Simulation summary

ZrTa2C3 (space group C2/c) by PET-MAD-S 1.6 (machine-learned potential) => V/N 12 Å³/atom
Al3O6Y (space group R3, rhombohedral), on the lattice of InAl3O6 by LDA => effective mass of electrons 0.46 mₑ
Co3Mn3Sn2 (space group P-4m2, tetragonal), on the lattice of Mn3Co3Ga2 by PBEsol (remark: doubtful) => magnetic moment per atom 1.0 μB/atom
LiMg2Tl (space group Fm-3m, cubic) by LAK => V/N 21 Å³/atom; vs observed: volume 19.97 Å³/atom (diffraction)
PdPt3Si4 (space group Pm, monoclinic), +2.4% biaxial strain in the (100) plane, other dimensions held by PBEsol => avg. NN distance r_NN 2.436 Å, shortest Pd–neighbor distance in the first coordination shell 2.437 Å, longest Pd–X distance (X = first-shell neighbor) 2.974 Å
Ba2CaMoO6 (space group Fm-3m, cubic) by HSE06@PBE => calculated electronic band gap 4.0 eV
AlIn2N6Sc3 (space group P3m1, trigonal) by PET-OMAD-S (machine-learned potential) => lowest q = 0 optical phonon frequency ν_opt (minus sign if imaginary) 81.62 cm-1
N5Ti2VZr2 (space group R-3m, rhombohedral), -1.6% biaxial strain in the (0001) plane by PBEsol => N(E) within ~0.2 eV of E_F 0.428 states/eV per atom, ΔE vs. the undeformed cell 8.022 meV/atom, average in-plane stress (σ_xx + σ_yy)/2 (tensile > 0) -8.154 GPa
HfN6Ta3Ti2 (space group Pmm2, orthorhombic), +1.5% uniaxial strain along [001] by CHGNet 0.3.0 (machine-learned potential) => V/N 11 Å³/atom
NaAgClBr (space group R3m) by PBE => E_f -1.1 eV atom⁻¹
Ga2InSb3 (space group P3m1, trigonal) by LDA => bulk modulus B_0 52 GPa
BiSbTe3, ultrathin sheet, +2% biaxial strain in its plane by PET-MAD-S 1.6 (machine-learned potential) (remark: without LO-TO splitting) => maximum zone-center phonon frequency (no LO-TO splitting) 168 cm-1
Al3Rh (space group Pm-3m, cubic), -1% uniaxial strain along [111] by rev-vdW-DF2 => N(E) within ~0.2 eV of E_F 0.315 states/eV per atom, mean Fermi velocity ⟨v_F⟩ 6.303 10⁵ m/s, ΔE vs. the undeformed cell 0.623 meV/atom, applied uniaxial stress (σ > 0 for tension) -1.450 GPa
ordered Ga0.5Al0.5N (space group P3m1, trigonal), -1.5% uniaxial strain along [11-20] by LDA => ΔE vs. the undeformed cell 2.487 meV/atom, applied uniaxial stress (σ > 0 for tension) -4.902 GPa
CdRh2Sn (space group Fm-3m, cubic), at 2.5 GPa by PBE => N(E) within ~0.2 eV of E_F 0.597 states/eV per atom, mean Fermi velocity ⟨v_F⟩ 3.865 10⁵ m/s
In3Pt2 (space group P-3m1, trigonal) by PBEsol (remark: doubtful: the average over energy may be far from the value at the Fermi level itself, and can even change the other way) => N(E) within ~0.2 eV of E_F 0.237 states/eV per atom
Ge2PbSnTe5 (space group P3m1, trigonal), P3m1 order with 40% unlike pairs by rev-vdW-DF2 => N(E) within ~0.4 eV of E_F 0.525 states/eV per atom, energy difference ΔE with respect to the P3m1 arrangement having 20% dissimilar-atom pairs 3.400 meV/atom
Ge3Br2I4 (space group P-3m1) by rev-vdW-DF2 => effective mass of electrons 0.48 mₑ
CTiW (space group Pna21, orthorhombic) by PBE => N(E) within ~0.4 eV of E_F 0.448 states/eV per atom
InN3Sc2 (space group P-3m1, trigonal), -2% uniaxial strain along [0001] by HSE06 => calculated lowest direct bandgap 3.468 eV
FHY (space group F-43m, cubic), at 4 GPa by r²SCAN (remark: without LO-TO splitting) => maximum zone-center phonon frequency (no LO-TO splitting) 1015 cm-1
In2AsSb (space group P-4m2), on the lattice of In2PSb by PBE (remark: without LO-TO splitting) => maximum zone-center phonon frequency (no LO-TO splitting) 203 cm-1
ordered Ga0.2Al0.8P (space group R3m, rhombohedral) by LDA => harmonic mean of the directional hole effective masses 0.311 mₑ
Br2Cr (space group P-1, triclinic), -0.5% biaxial strain in the (001) plane by PBE+D3(BJ) => longest Cr–X distance (X = first-shell neighbor) 2.523 Å, strain perpendicular to the (001) plane 0.382 %